{"formula": "In6Te3SeS2", "case": "sheet", "xc": "HSE06@PBE", "computed bandgap [eV]": 1.9}
{"formula": "SnC", "sg": "P3m1", "xc": "HSE06@PBE", "computed bandgap [eV]": 1.4}
{"formula": "AlCuMo2", "sg": "P4/mmm", "xc": "PBE", "softest optical mode frequency at q = 0 (negative if unstable) [cm-1]": 134.9}
{"formula": "NbTaO5", "sg": "Pm", "case": "+1% biaxial strain in the (010) plane", "xc": "PBE", "a [Å]": 3.905, "b-axis lattice constant [Å]": 3.871, "c lattice constant [Å]": 6.908, "theoretical density [g/cc]": 5.850, "average nearest-neighbor distance [Å]": 1.932, "minimum first-shell distance around Nb [Å]": 1.881}
{"formula": "Sr2SeCl2", "sg": "Ibam", "xc": "PET-MAD-S 1.6+D3(BJ) (machine-learned potential)", "V/N [Å3/atom]": 34}
{"formula": "ZrSi3C2Ge2", "sg": "R3m", "case": "at 2.5 GPa", "xc": "GFN1-xTB (tight binding)", "density of states within about 0.2 eV of the Fermi energy [states/eV per atom]": 0.588}
{"formula": "V3Se4", "sg": "C2/m", "case": "-1% biaxial strain in the (001) plane", "experiment": "unstrained V3Se4 (C2/m): volume 18.24 Å³/atom (diffraction)", "xc": "PET-OMat-S (machine-learned potential)", "V/N [Å3/atom]": 18}
{"formula": "Ru2Ge3", "sg": "I4/mmm", "xc": "MACE-MPA-0 (machine-learned potential)", "E_f [eV/atom]": -0.1}
{"formula": "A-type scandium oxide", "experiment": "Sc2O3 (Ia-3): density 3.864 g/cm³ (powder, given as specific gravity)", "xc": "PBE", "theoretical density [g/cc]": 4.062, "average nearest-neighbor distance [Å]": 2.116, "a [Å]": 3.390, "c lattice constant [Å]": 5.666, "mean bond length between the Sc site and its 7 nearest neighbours [Å]": 2.232}
{"formula": "Li3PS2Se2", "sg": "P21", "xc": "LDA", "E_f [eV/atom]": -0.9}
{"formula": "ordered Mo0.5W0.5O3", "sg": "P4mm", "xc": "PBE", "a [Å]": 5.331, "c lattice constant [Å]": 4.066, "theoretical density [g/cc]": 5.400, "average nearest-neighbor distance [Å]": 1.821, "minimum first-shell distance around W [Å]": 1.761, "distance from W to its farthest first-shell neighbor [Å]": 1.913}
{"formula": "4H-silicon carbide", "experiment": "band gap 3.25 eV (4H, 298 K)", "xc": "GW (G₀W₀@PBE)", "computed bandgap [eV]": 3.1}
{"formula": "TcInAgCl6", "sg": "R3", "xc": "optB88-vdW", "E_f [eV/atom]": -0.9}
{"formula": "VSnS4", "sg": "P3m1", "xc": "PET-OMat-S+D3(BJ) (machine-learned potential)", "remark": "without LO-TO splitting", "ω_max(Γ) [cm-1]": 382}
{"formula": "Sn3Si5", "sg": "Pmm2", "xc": "PBEsol", "bulk elastic modulus [GPa]": 67}
{"formula": "chromium thiophosphate (CrPS4)", "sg": "C2/m", "case": "-1.5% biaxial strain in the (001) plane", "experiment": "unstrained CrPS4 (C2): volume 20.16 Å³/atom (diffraction)", "xc": "rev-vdW-DF2", "V/N [Å3/atom]": 20}